Calculated properties

GGA-PBE gives monoclinic HfPtPd₂Ge₂ (P2/m) a d_min(Pd–first shell) of 2.547 Å and a longest center-to-vertex distance in the Pd coordination polyhedron of 3.229 Å.
LDA predicts that orthorhombic In₂AlAsSb₂ (F222) (under biaxial strain of +3% in the (001) plane) has an average DOS within approximately ±0.2 eV of the Fermi level of 0.416 states/eV per atom.
GGA-PBEsol gives orthorhombic CdMg₃S₂Se₂ (Cmm2) a lattice constant a of 8.244 Å, a unit-cell parameter b of 8.255 Å, a c-axis lattice parameter of 5.826 Å, a density ρ of 3.412 g cm⁻³, an average nearest-neighbor distance ⟨dNN⟩ of 2.495 Å and a d_min(Se–first shell) of 2.555 Å.
WC gives ScTi2FeO6 (R3) a magnetization M of 0.30 μB/atom.
PBE+rVV10L gives 2H-zinc(II) selenide (biaxially strained by +2% in the (0001) plane, cell otherwise fixed) (remark: doubtful: it includes the strain energy of another functional's geometry) a strain energy Es of -6.218 meV atom⁻¹.
GGA-PBE predicts that Y6ScInN8 (P2/m) (+1% biaxial strain in the (001) plane) has a lattice constant a of 6.007 Å, a unit-cell parameter b of 3.459 Å, a c-axis lattice parameter of 11.21 Å, a density ρ of 5.830 g cm⁻³, an average nearest-neighbor distance ⟨dNN⟩ of 2.407 Å and a d_min(N–first shell) of 2.353 Å.
GGA-PBEsol predicts that a sheet of SnSSe has a lowest optical-branch frequency at the BZ center (negative for an imaginary mode) of 133.6 1/cm.
PBE+U predicts that Rb3FeCo2F9 (P63/mmc) has a heat of formation of -2.70 eV/atom.
GGA-PBE gives orthorhombic Al₃GaSb₂As₂ (Fmm2) (under biaxial strain of +0.8% in the (001) plane) (remark: doubtful) a CBM effective mass of 0.06 mₑ.
HSE06@PBE gives La4S5O (Cm) (-3.6% biaxial strain in the (001) plane, other dimensions held) a calculated smallest valence-to-conduction band gap at the same k-point of 3.583 eV.
r²SCAN predicts that tetragonal BaSrTi₂Se₆ (P4/mmm) has an average DOS within approximately ±0.2 eV of the Fermi level of 0.307 states/eV per atom.
GGA-PBEsol gives a sheet of SnBiSbTe₄ (remark: without LO-TO splitting) a highest-frequency Γ mode without LO–TO splitting of 166 1/cm.
PET-OMat-S (machine-learned potential) gives tetragonal MnPdNi₆ (P4/mmm) a compression modulus of 178 GPa.
GGA-PBEsol predicts that orthorhombic Co₃Pd (Imm2) (uniaxial [100] strain of -1%) has an average DOS within approximately ±0.2 eV of the Fermi level of 0.902 states/eV per atom, a mean carrier speed at the Fermi energy of 3.353 10⁵ m/s, a spin polarization near the Fermi level of -69.25 %, a maximum local spin moment of 1.736 Bohr magnetons, a strain energy Es of 1.204 meV atom⁻¹ and a uniaxial stress (tension positive) of -3.213 GPa.
AM05 gives tetragonal La₂YAlO₆ (P4/mmm) a CBM effective mass of 0.61 mₑ.
optB88-vdW gives orthorhombic GaAlSb₂ (Ima2) (remark: doubtful: it includes the strain energy of another functional's geometry) a heat of formation of -0.21 eV/atom.
r²SCAN gives α-WB (I41/amd) (-1% uniaxial strain along [110]) an average transverse strain of 0.230 %.
GGA-PBEsol predicts that tetragonal Na₃CuO₃ (P4₂/mnm) (under biaxial strain of +0.75% in the (110) plane) has a lattice strain Δd/d0 of the (110) planes of -0.407 %.
GGA-PBEsol predicts that In5P3As2 (I-4m2) has a calculated band gap Eg of 0.00 eV. Experiment gives In5P3As2 (alloy, F-43m) a band gap of 0.93 eV (film, 4 K, photoluminescence).
GGA-PBEsol gives a sheet of lead dibromide (ε_biax = +4.8% in plane) a calculated band gap Eg of 2.42 eV.
r²SCAN gives cubic tungstic oxide (Pm3̄m) (remark: doubtful: two programs disagree under PBEsol) a density ρ of 6.973 g cm⁻³. In the lab, WO3 (P21/c) shows a density of 7.16 g/cm³ (specific gravity).
GW (G0W0 from LDA) predicts that cubic strontium titanium oxide (Pm3̄m) (under biaxial strain of +2% in the (001) plane) has a calculated smallest valence-to-conduction band gap at the same k-point of 3.627 eV. In experiments on unstrained SrTiO3 (perovskite, Pm-3m), the smallest direct gap is 3.75 eV (ellipsometry).
PBE+D3(BJ) gives trigonal Al₄TeSeS₂ (P3m1) a density ρ of 3.241 g cm⁻³, an average nearest-neighbor distance ⟨dNN⟩ of 2.438 Å, a lattice constant a of 3.723 Å and an average nearest-neighbor distance at the 4-coordinate Al site of 2.472 Å.
GGA-PBE gives MnPtSb (F-43m) a magnetization M of 1.35 μB/atom. When MnPtSb (F-43m) is measured, the saturation moment per atom is 1.3 μB (C1b, approximate value).